First-principles data

Compound	Space group	System	Method	Remark	Result	expt.
ReMo3S4Se4	Pm	-	vdW-DF-cx	-	theoretical energy gap 0.00 eV	-
GaAl6P7	Cm	ε_biax = -3% in the (010) plane	r²SCAN	-	reciprocal of the direction-averaged inverse hole effective mass 0.368 m_e; strain energy per atom 22.42 meV per atom; mean biaxial stress (tension positive) -5.912 GPa	-
hexagonal close-packed rhenium	-	-	r²SCAN	-	lattice parameter a 2.757 Å; lattice constant c 4.469 Å; density 21.03 g/cm³; average distance from each atom to its closest neighbor 2.743 Å; d_min(Re–first shell) 2.743 Å; d_max from Re to its first coordination shell 2.757 Å	a = 2.761, c = 4.458 Å (hcp, X-ray diffraction), density = 21.1 g/cm³ (hcp)
HgMg3S3Se	P3m1	-	MACE-MPA-0 (machine-learned potential)	-	formation energy per atom -1.06 eV atom⁻¹	-
CuPt-ordered GaP0.5As0.5	R3m	-	r2SCAN+D3(BJ)	-	theoretical energy gap 1.52 eV	GaP0.5As0.5 (alloy, F-43m): band gap = 2.0 eV (300 K)
CoNi2Zr4P8	P-4m2	-	PBE	-	lattice parameter a 3.595 Å; lattice constant c 17.64 Å	-
SnPtS4	P2/m	ε_biax = -2% in the (100) plane	HSE06@PBE	-	theoretical minimum direct band gap 2.011 eV	-
Li3VF7	R3m	-	PBE+U	-	lattice parameter a 6.118 Å; lattice constant c 13.63 Å	-
Ge4NH4Cl	-	sheet	HSE06@PBE	-	theoretical minimum direct band gap 2.096 eV	-
LaRu3Si2	P6/mmm	ε_biax = +1.5% in the (0001) plane	PET-MAD-S 1.6 (machine-learned potential)	-	V/N 16.7 A^3/atom	unstrained LaRu3Si2 (P63/m): volume = 16.55 Å³/atom (diffraction)
VCrN2	P6_3/mmc	-	PBE	doubtful	formation energy per atom -0.83 eV atom⁻¹	-
RbFe2Bi2	I4/mmm	antiferromagnetic order between adjacent (110) planes	r²SCAN	doubtful: it includes the strain energy of another functional's geometry	energy difference E − E(FM start) 148.9 meV per Fe atom	-
RuPdNiSi6	P3m1	-	MACE-MPA-0 (machine-learned potential)	-	bulk elastic modulus 150 GPa	-
sphalerite zinc telluride	-	uniaxial [110] strain of -4.5%	PBE	doubtful	εs 11.8	unstrained ZnTe (zincblende, F-43m): static permittivity = 10.4
BaCaNI	Pmm2	at a pressure of 2 GPa	PET-OMat-S (machine-learned potential)	-	V/N 32.4 A^3/atom	-
Li2TaNbO6	P4/m	-	RPBE	-	V/N 11.8 A^3/atom	-
AuSb2	Fm-3m	-	r2SCAN+D4	-	average electron speed at the Fermi level 11.40 10⁵ m/s; C11 86.54 GPa; C12 79.27 GPa; C44 -13.51 GPa	-
SrBiCuS3	Cmcm	-	r2SCAN+rVV10	-	theoretical minimum direct band gap 1.775 eV	-
Cd2SSe	P3m1	-0.75% uniaxial strain along [0001]	PBEsol	-	strain energy per atom 0.320 meV per atom; uniaxial tensile stress (negative in compression) -0.464 GPa	-
GeSi3	P21/m	-	WC	without LO-TO splitting	top zone-centre optical mode 495 cm⁻¹	Si0.75Ge0.25 (diamond-type random alloy, Fd-3m): highest zone-centre phonon = 502 cm⁻¹ (film, 300 K, Raman scattering)
PbCdSSe	Pmm2	on the lattice of HgCdSSe	PBEsol	-	average distance from each atom to its closest neighbor 2.512 Å; average nearest-neighbor distance at the 4-coordinate Pb site 2.728 Å	-
RuCoAl2	P4/mmm	-	PBEsol	-	lattice parameter a 2.919 Å; lattice constant c 5.806 Å; density 7.184 g/cm³; average distance from each atom to its closest neighbor 2.510 Å	-
Au3CuSn4	P2/m	ε_biax = -2.4% in the (010) plane	r²SCAN	-	density of electronic states g(E) within roughly 0.2 eV on either side of the Fermi level 0.313 states/eV per atom; mean biaxial stress (tension positive) -3.112 GPa	-
CoRuNiSi6	P3m1	-	MACE-MPA-0 (machine-learned potential)	-	bulk elastic modulus 168 GPa	-
ordered GeSe0.375Te0.625	Cm	-	PET-OMAD-S (machine-learned potential)	-	formation energy per atom -0.15 eV atom⁻¹	-
ordered In0.2Ga0.8Sb	Cm	-	SevenNet-l3i5 (machine-learned potential)	-	V/N 30.9 A^3/atom	-
VPt3	Pm-3m	ε_biax = -0.5% in the (111) plane	PBE	doubtful	average electron speed at the Fermi level 2.546 10⁵ m/s	-
Cd2SeSO8	Amm2	ε_biax = +0.8% in the (001) plane	PBE+D3(BJ)	-	theoretical minimum direct band gap 2.235 eV	-
MnFeCo2Ni4	C2/m	-2.4% uniaxial strain along [001]	PBEsol	-	lattice parameter a 8.559 Å; lattice constant b 4.914 Å; lattice constant c 4.833 Å; density 9.161 g/cm³; average distance from each atom to its closest neighbor 2.417 Å; d_min(Mn–first shell) 2.417 Å	-
TaFe2	Fd-3m	-	EAM (force field)	without LO-TO splitting	top zone-centre optical mode 446 cm⁻¹	-
RePtNiGa	F-43m	-	PBE	not the ground state	V/N 14.3 A^3/atom	-
Ti5CoSb2	I4/mcm	+3% biaxial strain in the (100) plane	PBE	-	lattice constant c 5.219 Å; density 6.222 g/cm³; average distance from each atom to its closest neighbor 2.634 Å; d_min(Co–first shell) 2.582 Å; d_max from Co to its first coordination shell 2.609 Å; out-of-plane strain ε⊥ for the (100) orientation -2.099 %	-